DFT results

Crystal  Symmetry  System  Theory  Remark  IP [eV]  experiment
Li2GeWO6  R-3  (11-20) surface, 7.6 Å film  HSE06@PBE  -  8.64  -
NaSb(001) surface  P21/c  thickness t = 11.2 Å  PBEsol  -  3.25  -
Hf2Se6Zr  C2/m  atomically thin sheet, 2 layers thick  rev-vdW-DF2  -  5.70  -
CdO2Zn(11-20) surface  P3m1  thickness t = 5.2 Å  PBE  -  5.81  -
Cd2ZnTe3  I-4m2  (100) surface, 6.9 Å film  PBE+D3  -  5.21  -
AlN3Sc2(001) surface  Immm  thickness t = 13.9 Å  PBE  -  3.38  -
γ-gallium selenide  R3m  atomically thin sheet, thickness 1 layer  r2SCAN+D3(BJ)  -  6.06  GaSe (P-6m2): ionisation energy = 5.4 eV (ultraviolet photoemission in ultrahigh vacuum)
CdZnSSe  Pmc21  (010) surface, 21.1 Å film  HSE06@PBE  -  6.26  -
MgO6Sn5  Pmm2  atomically thin sheet, 2 layers thick  r2SCAN+D3(BJ)  doubtful  4.81  -
SeTeW  R3m  atomically thin sheet, 3 layers thick  r2SCAN+rVV10  doubtful  5.49  -
tin diselenide  -  atomically thin sheet  LDA  -  6.12  -
AlTaO4  P2/c  (001) surface, 7.3 Å film  LDA  -  6.94  -